Computed values

| Crystal | Space group | Case | Theory | Remark | Result | measured |
|---|---|---|---|---|---|---|
| ordered Hf<sub>0.5</sub>Zr<sub>0.5</sub>S<sub>2</sub> | Pmmn | - | PBE | - | D<sub>calc</sub> 5.332 g/cm^3; average distance from each atom to its closest neighbor 2.545 Å; lattice parameter a 4.395 Å; b-axis length 4.401 Å; lattice constant c 12.81 Å; avg. NN distance at the S site (2 neighbors) 2.545 Å | - |
| ordered ZrS<sub>0.5</sub>Se<sub>1.5</sub> | P-3m1 | - | PBE+D3(BJ) | - | D<sub>calc</sub> 5.303 g/cm^3; average distance from each atom to its closest neighbor 2.658 Å; lattice parameter a 3.634 Å; lattice constant c 24.72 Å; avg. NN distance at the Zr site (6 neighbors) 2.671 Å | - |
| Fe<sub>2</sub>Co<sub>3</sub>Pt<sub>3</sub> | P-4m2 | - | PBE | - | D<sub>calc</sub> 13.83 g/cm^3; average distance from each atom to its closest neighbor 2.606 Å; lattice parameter a 3.743 Å; lattice constant c 7.492 Å; avg. NN distance at the Pt site (12 neighbors) 2.660 Å | - |
| strontium diiodide (SrI<sub>2</sub>) | Fm-3m | - | PBE | - | D<sub>calc</sub> 4.327 g/cm^3; average distance from each atom to its closest neighbor 3.491 Å; lattice parameter a 8.063 Å; avg. NN distance at the I site (4 neighbors) 3.491 Å | SrI2 (Pbca): density 4.55 g/cm³ |
| WV<sub>3</sub>S<sub>4</sub>Te<sub>4</sub> | P3m1 | - | rVV10 | - | D<sub>calc</sub> 6.175 g/cm^3; average distance from each atom to its closest neighbor 2.577 Å; lattice parameter a 3.379 Å; lattice constant c 26.52 Å; avg. NN distance at the V site (6 neighbors) 2.610 Å | - |
| iron platinum (FePt) | R-3m | - | PBEsol | - | D<sub>calc</sub> 15.31 g/cm^3; average distance from each atom to its closest neighbor 2.665 Å; lattice parameter a 2.695 Å; lattice constant c 12.98 Å; minimum pair distance r<sub>min</sub> around Pt sites 2.665 Å | FePt (tetraferroplatinum, P4/mmm): density 15.07 g/cm³ |
| WAsF | P-6m2 | - | rev-vdW-DF2 | - | D<sub>calc</sub> 9.731 g/cm^3; average distance from each atom to its closest neighbor 2.489 Å; lattice parameter a 2.876 Å; lattice constant c 13.23 Å; avg. NN distance at the As site (9 neighbors) 2.802 Å | - |
| Co<sub>2</sub>ZrSi<sub>6</sub> | Immm | - | PBEsol | - | D<sub>calc</sub> 4.961 g/cm^3; average distance from each atom to its closest neighbor 2.368 Å; lattice parameter a 3.754 Å; b-axis length 6.718 Å; lattice constant c 10.02 Å; avg. NN distance at the Zr site (8 neighbors) 2.743 Å | - |
| CoFeTiO<sub>5</sub> | Cm | - | PBEsol | - | D<sub>calc</sub> 5.032 g/cm^3; average distance from each atom to its closest neighbor 1.865 Å; lattice parameter a 9.293 Å; b-axis length 3.690 Å; lattice constant c 9.340 Å; lattice angle β of the conventional cell 90.02 degrees | - |
| C | Fd-3m | -2% biaxial strain in the (001) plane | PBEsol | - | D<sub>calc</sub> 3.673 g/cm^3; average distance from each atom to its closest neighbor 1.522 Å; shortest C–neighbor distance in the first coordination shell 1.522 Å; maximum distance from C to its first-shell neighbors 1.522 Å; (001) out-of-plane strain 0.538 % | unstrained C (diamond, Fd-3m): density 3.51 g/cm³ (type IIa) |
| Fe<sub>3</sub>RuPtNi | P4mm | - | PBEsol | not the ground state | D<sub>calc</sub> 11.76 g/cm^3; average distance from each atom to its closest neighbor 2.472 Å; lattice parameter a 3.018 Å; lattice constant c 8.101 Å; avg. NN distance at the Ru site (14 neighbors) 2.699 Å | - |
| IrPtCu6 | P-6m2 | - | PBE | - | D<sub>calc</sub> 12.50 g/cm^3; average distance from each atom to its closest neighbor 2.597 Å; lattice parameter a 5.257 Å; lattice constant c 4.266 Å; avg. NN distance at the Ir site (12 neighbors) 2.622 Å | - |
| SrNbO3 | Pm-3m | - | LDA | - | D<sub>calc</sub> 5.979 g/cm^3; average distance from each atom to its closest neighbor 2.160 Å; lattice parameter a 3.989 Å; avg. NN distance at the Nb site (6 neighbors) 1.994 Å | a = 4.023 Å (cubic perovskite) |
| Pb<sub>3</sub>HfTi<sub>2</sub>O<sub>9</sub> | Pmm2 | - | PBE | - | D<sub>calc</sub> 8.284 g/cm^3; average distance from each atom to its closest neighbor 2.032 Å; lattice parameter a 3.987 Å; b-axis length 11.85 Å; lattice constant c 4.413 Å | - |
| Cu<sub>2</sub>ZnPbS<sub>4</sub> | I-4 | - | PBE | - | D<sub>calc</sub> 5.141 g/cm^3; average distance from each atom to its closest neighbor 2.357 Å; lattice parameter a 5.545 Å; lattice constant c 11.09 Å; avg. NN distance at the Pb site (4 neighbors) 2.637 Å | - |
| MnCoF<sub>4</sub> | Cmmm | - | PBEsol | - | D<sub>calc</sub> 4.365 g/cm^3; average distance from each atom to its closest neighbor 2.029 Å; lattice parameter a 6.707 Å; b-axis length 6.708 Å; lattice constant c 3.211 Å; avg. NN distance at the Co site (6 neighbors) 2.038 Å | - |
| ordered Ga<sub>0.5</sub>Sc<sub>0.5</sub>N | P4/mmm | - | PBEsol | - | D<sub>calc</sub> 5.676 g/cm^3; average distance from each atom to its closest neighbor 2.180 Å; lattice parameter a 3.082 Å; lattice constant c 4.394 Å; avg. NN distance at the Ga site (6 neighbors) 2.185 Å | - |
| ordered Ga<sub>0.25</sub>Al<sub>0.75</sub>As | Cc | - | r2SCAN | - | D<sub>calc</sub> 4.091 g/cm^3; average distance from each atom to its closest neighbor 2.456 Å; lattice parameter a 13.90 Å; b-axis length 8.026 Å; lattice constant c 6.951 Å; lattice angle β of the conventional cell 109.5 degrees | - |
| lithium hydride (LiH) | Fm-3m | +2% biaxial strain in the (001) plane | PBEsol | - | D<sub>calc</sub> 0.813 g/cm^3; average distance from each atom to its closest neighbor 1.977 Å; shortest Li–neighbor distance in the first coordination shell 1.977 Å; maximum distance from Li to its first-shell neighbors 2.026 Å; (001) out-of-plane strain -0.456 % | unstrained LiH (Fm-3m): density 0.772 g/cm³ |
| SSi<sub>3</sub>O<sub>8</sub> | C2 | - | PBEsol | - | D<sub>calc</sub> 2.462 g/cm^3; average distance from each atom to its closest neighbor 1.603 Å; lattice parameter a 7.514 Å; b-axis length 6.348 Å; lattice constant c 6.964 Å; lattice angle β of the conventional cell 97.15 degrees | - |
| ordered Mg<sub>0.5</sub>Zn<sub>0.5</sub>Se | P3m1 | - | PBE | - | D<sub>calc</sub> 4.068 g/cm^3; average distance from each atom to its closest neighbor 2.513 Å; lattice parameter a 4.146 Å; lattice constant c 6.789 Å; minimum pair distance r<sub>min</sub> around Zn sites 2.486 Å | - |
| Cs<sub>2</sub>TaNbO<sub>6</sub> | P4/mmm | - | PBEsol | - | D<sub>calc</sub> 7.667 g/cm^3; average distance from each atom to its closest neighbor 2.218 Å; lattice parameter a 4.098 Å; lattice constant c 8.197 Å; avg. NN distance at the Cs site (12 neighbors) 2.898 Å | - |
| Ba<sub>2</sub>LaSbS<sub>6</sub> | Fm-3m | - | LDA | - | D<sub>calc</sub> 4.556 g/cm^3; average distance from each atom to its closest neighbor 2.688 Å; lattice parameter a 10.20 Å; avg. NN distance at the La site (6 neighbors) 2.672 Å | - |
| In<sub>3</sub>P<sub>2</sub>As | C222<sub>1</sub> | - | PBE | - | D<sub>calc</sub> 4.886 g/cm^3; average distance from each atom to its closest neighbor 2.592 Å; lattice parameter a 6.023 Å; b-axis length 18.05 Å; lattice constant c 6.021 Å | - |
| aurous chloride (AuCl) | P4<sub>2</sub>/ncm | - | PBE+D3(BJ) | - | D<sub>calc</sub> 7.841 g/cm^3; average distance from each atom to its closest neighbor 2.335 Å; lattice parameter a 4.278 Å; lattice constant c 10.76 Å; avg. NN distance at the Cl site (2 neighbors) 2.335 Å | AuCl (I41/amd): density 7.57 g/cm³ |
| VMoC<sub>2</sub> | P4/mmm | - | PBE | - | D<sub>calc</sub> 7.253 g/cm^3; average distance from each atom to its closest neighbor 2.134 Å; lattice parameter a 3.028 Å; lattice constant c 4.267 Å; avg. NN distance at the Mo site (6 neighbors) 2.139 Å | - |
| Nb<sub>3</sub>CrSe<sub>6</sub> | P6<sub>3</sub>22 | - | PBEsol | - | D<sub>calc</sub> 6.967 g/cm^3; average distance from each atom to its closest neighbor 2.517 Å; lattice parameter a 5.955 Å; lattice constant c 12.49 Å; avg. NN distance at the Cr site (6 neighbors) 2.489 Å | a = 5.976, c = 12.567 Å (powder X-ray diffraction) |
| InSbSe3 | Immm | - | PBE | - | D<sub>calc</sub> 6.033 g/cm^3; average distance from each atom to its closest neighbor 2.838 Å; lattice parameter a 4.087 Å; b-axis length 5.842 Å; lattice constant c 21.83 Å; avg. NN distance at the In site (6 neighbors) 2.899 Å | InSbSe3 (α, orthorhombic): density 6.16 g/cm³ |
| Sr3Ti2PbO9 | P4/mmm | - | PBE | - | D<sub>calc</sub> 5.880 g/cm^3; average distance from each atom to its closest neighbor 2.145 Å; lattice parameter a 4.064 Å; lattice constant c 12.14 Å; avg. NN distance at the Pb site (6 neighbors) 2.093 Å | - |
| LaY | R-3m | at 4 GPa | LDA | - | D<sub>calc</sub> 6.710 g/cm^3; average distance from each atom to its closest neighbor 3.386 Å; minimum pair distance r<sub>min</sub> around Y sites 3.386 Å | - |
| CdZn3S4 | Amm2 | - | PBE | - | D<sub>calc</sub> 4.208 g/cm^3; average distance from each atom to its closest neighbor 2.381 Å; lattice parameter a 3.924 Å; b-axis length 7.874 Å; lattice constant c 11.16 Å; avg. NN distance at the S site (4 neighbors) 2.412 Å | - |
| Cs<sub>3</sub>Tl<sub>2</sub>Cl<sub>5</sub> | P4/mmm | - | PBE | - | D<sub>calc</sub> 4.812 g/cm^3; average distance from each atom to its closest neighbor 3.510 Å; lattice parameter a 4.079 Å; lattice constant c 20.42 Å; avg. NN distance at the Tl site (8 neighbors) 3.460 Å | - |